C3H7NO4 (Pna21): theory against experiment

### Volume
| source | value | notes |
|---|---|---|
| r2SCAN+rVV10 | 8.64 Å³/atom | calculated |
| measured | 9.27 Å³/atom | 294 K, diffraction |